First-principles data

When CdZnSSe (P3m1) (+1.2% biaxial strain in the (0001) plane) is calculated with Stillinger-Weber (force field) (remark: without LO-TO splitting), the highest optical phonon frequency at Γ is 420 cm⁻¹.
When NiCo2B (Pnma) is calculated with optB88-vdW, the magnetic moment is 0.58 μ_B/atom.
We ran LDA on SbI₃ (#173) (-3.6% uniaxial strain parallel to [112̄0]) (remark: doubtful) and found that its electron effective mass m* is 0.48 m₀.
When GdCo₃B₂ (#191) (+1.5% uniaxial strain parallel to [0001]) is calculated with PBEsol, the average lateral strain is -0.482 %.
We ran vdW-DF2 on L12 TaIr3 (Pm-3m) and found that its N(E) within ~0.2 eV of E_F is 0.414 states/eV per atom and its average v_F is 5.766 10⁵ m/s.
When HfPtSi (#216) is calculated with optB88-vdW, the electron effective mass m* is 1.08 m₀.
We ran r2SCAN on B2 CoFe and found that its cell volume per atom is 11.4 Å³ per atom. In the lab, it shows a volume of 11.66 Å³/atom (diffraction).
We ran PET-OMAD-S (machine-learned potential) on a 2D slab of GeBiSbTe₄ and found that its E_f is -0.12 eV/atom.
When SiGe3 (P-4m2) (+2.4% biaxial strain in the (001) plane) is calculated with Tersoff (force field) (remark: without LO-TO splitting), the highest optical phonon frequency at Γ is 424 cm⁻¹.
When BaAu5 (P6/mmm) is calculated with PBEsol (remark: doubtful), the N(E) within ~0.2 eV of E_F is 0.489 states/eV per atom.
When Cu₄CoNiSn₂ (#38) is calculated with PBE, the N(E) within ~0.2 eV of E_F is 0.574 states/eV per atom.
When Ga₄PAs₂Sb (#8) is calculated with r2SCAN, the cell volume per atom is 23.5 Å³ per atom.
We ran r2SCAN on PbRuS₄ (#65) and found that its N(E) within ~0.4 eV of E_F is 0.676 states/eV per atom and its maximum local spin moment is 1.123 μB.
We ran GFN1-xTB (tight binding) on W₃MoSe₈ (#187) and found that its cell volume per atom is 19.0 Å³ per atom.
When Al2PAs (R3m) is calculated with PBEsol, the second-order elastic constant C13 is 42.18 GPa, the second-order elastic constant C33 is 153.4 GPa, the second-order elastic constant C44 is 37.41 GPa, the Poisson's ratio (Voigt–Reuss–Hill average) is 0.273, the hardness (Vickers, empirical estimate) is 6.415 GPa and the v_L (polycrystal) is 6.659 km/s.
We ran PBE on TaAl₅ (#182) (remark: doubtful) and found that its N(E) within ~0.4 eV of E_F is 0.460 states/eV per atom.
When a sheet of MoSe2 is calculated with PET-OMat-S (machine-learned potential), the in-plane ⟨Y_2D⟩ is 92.92 N/m.
When hexagonal Gd₂O₃ is calculated with optB86b-vdW+U, the magnetic moment is 2.80 μ_B/atom.
When Li₂MgPb (#225) is calculated with PET-OMat-S (machine-learned potential), the cell volume per atom is 19.5 Å³ per atom. Experiment gives it a volume of 19.49 Å³/atom (diffraction).
We ran PBEsol on FeNiP (#6) (-1% isotropic strain within the (010) plane) (remark: doubtful) and found that its N(E) within ~0.2 eV of E_F is 0.442 states/eV per atom and its spin polarization near E_F is -57.66 %.
We ran PBE on MnNiP (#189) and found that its E_f is -0.57 eV/atom.
We ran HSEsol on Au₂BiAsO₈ (#5) (with the lattice vectors of Au₂SbAsO₈) and found that its computed minimum direct band gap is 2.627 eV.
When Cs₂IBr (#123) is calculated with PBEsol, the ε_s is 8.1.
We ran r2SCAN on 8H-ZnS (+2% uniaxial strain parallel to [0001]) and found that its cell parameter a is 3.791 angstrom, its lattice parameter c is 25.40 angstrom, its ρ is 4.095 g/cm3, its mean nearest-neighbour (NN) spacing is 2.337 angstrom, its distance from zinc to the closest atom in its first coordination shell is 2.337 angstrom and its maximum first-shell bond length around zinc is 2.357 angstrom. Experimentally, unstrained ZnS (8H, P63mc) has a = 3.82, c = 24.96 Å. Experimentally, unstrained ZnS (phase not stated) has a density of 4.079 g/cm³ (300 K).